| Formula | Space group | System | Method | Remark | Result | measured |
|---|---|---|---|---|---|---|
| Sb4Se5S | - | sheet | HSE06@PBE | - | calculated energy band gap 1.37 eV | - |
| K2PdCl4 | P4/mmm | Sb substituting for Pd, 1 in 4 | LDA | - | net spin magnetic moment per cell 0.992 μB; largest atomic spin magnetic moment 0.626 μB | - |
| VCrPt$_4$ | C2/m, monoclinic | (100) face, 16.8 Å film | MACE-MPA-0 (machine-learned potential) | not the ground state | surface energy σ 2.04 J m-2 | - |
| TiMo | Cmmm | - | PBE | - | D(E) averaged from about 0.2 eV below to about 0.2 eV above E$_F$ 1.223 states/eV per atom; mean carrier speed at the Fermi energy 4.360 10⁵ m/s | - |
| ZrPtS2Se2 | Pm | sheet, 1 layer | PBE+D3(BJ) | doubtful | VBM depth below vacuum 5.52 eV | - |
| MgSe2O5 | Pbcn | neutral Mg interstitial, 32-atom cell, from the pure elements | PBE | doubtful: it includes the strain energy of another functional's geometry | E$_f$ -2.23 eV | - |
| KCrAs$_2$S$_7$ | C2, monoclinic | - | PBE | - | calculated energy band gap 0.55 eV | - |
| In4Se3S | Pm | - | PET-MAD-S 1.6+D3(BJ) (machine-learned potential) | - | formation enthalpy -0.67 eV per atom | - |
| La$_2$AuAgAl$_6$ | Cmm2, orthorhombic | Pb at the Al position (Pb$_{\mathrm{Al}}$) (next to 1 Ag and 4 Al), 1 in 18 | PBEsol | - | lattice constant a 6.165 Å; b lattice parameter 6.188 Å; unit cell dimension c 10.94 Å; mean dopant-site bond length (CN = 5) 2.827 Å; relative change in volume per atom 1.716 % | - |
| MoSn$_3$S$_8$ | R$\bar{3}$m, rhombohedral | Sb at the Sn position (Sb$_{\mathrm{Sn}}$), 1 in 6 | LDA | - | ΔE$_{sub}$ 0.28 eV | - |
| CdHgZnTe$_3$ | Imm2, orthorhombic | (010) face, 9.0 Å film | LDA | - | calculated E$_g$ (direct) 1.165 eV | - |
| Y2InGaAl2N6 | P1 | neutral In-on-Y antisite (site 1 of 2), 36-atom cell, from the pure elements | LDA | doubtful: it includes the strain energy of another functional's geometry | E$_f$ 3.37 eV | - |
| ordered Sb$_2$S$_{1.5}$Te$_{1.5}$ | Cm, monoclinic | - | HSE06 | - | calculated E$_g$ (direct) 0.723 eV | - |
| MnP-type vanadium monosulfide | - | (001) face, 8.6 Å film | PBEsol | - | surface energy σ 1.28 J m-2 | - |
| PVO$_4$ | I$\bar{4}$, tetragonal | (100) face, 10.5 Å film | PBE | - | net spin moment 0.33 μB/atom | - |
| BiSbTe3 | R3m | - | revPBE+D3(BJ) | doubtful: the gap is so narrow that the bands may be crossed or inverted | calculated E$_g$ (direct) 0.110 eV | - |
| SnBiSbTe$_4$ | R3m, rhombohedral | nanosheet, 1 layer | PET-OMat-S (machine-learned potential) | doubtful: it includes the strain energy of another functional's geometry | formation enthalpy -0.21 eV per atom | - |
| lithium antimonide (Li$_3$Sb) | Fm$\bar{3}$m, cubic | Pb at the Li position (Pb$_{\mathrm{Li}}$) (next to 8 Li), 8.33% Pb | optB86b-vdW | - | calculated widest gap in the density of states around E$_F$ 0.211 eV; calculated energy of the lowest unoccupied state relative to the highest occupied state 0.000 eV | undoped Li3Sb (β, Fm-3m): band gap = 1.25 eV |
| ordered ScZnIn$_{0.5}$Ga$_{0.5}$O$_4$ | Cm, monoclinic | neutral Sc monovacancy (V$_{\mathrm{Sc}}$) (site 1 of 2), 28-atom cell, from the pure elements | r2SCAN | doubtful: it includes the strain energy of another functional's geometry | E$_f$ 12.61 eV | - |
| Ba$_2$PCl | R$\bar{3}$m, rhombohedral | - | MACE-MPA-0 (machine-learned potential) | - | V/N 35.8 Å3/atom | volume = 35.15 Å³/atom (diffraction) |
| V$_2$NbC$_3$ | P$\bar{3}$m1, trigonal | W at the vanadium position (W$_{\mathrm{V}}$), 25% W | PBEsol | - | D(E) averaged from about 0.4 eV below to about 0.4 eV above E$_F$ 0.488 states/eV per atom | - |
| Hf$_3$NbN$_4$ | C2/m, monoclinic | - | rVV10 | doubtful: it includes the strain energy of another functional's geometry | formation enthalpy -1.60 eV per atom | - |
| thallium fluoride-I | - | nanosheet, 4 layers | LDA | - | VBM depth below vacuum 5.91 eV | - |
| Sc$_2$InAl$_3$Mg$_3$O$_{12}$ | Cm, monoclinic | - | PBEsol | - | V/N 10.9 Å3/atom | - |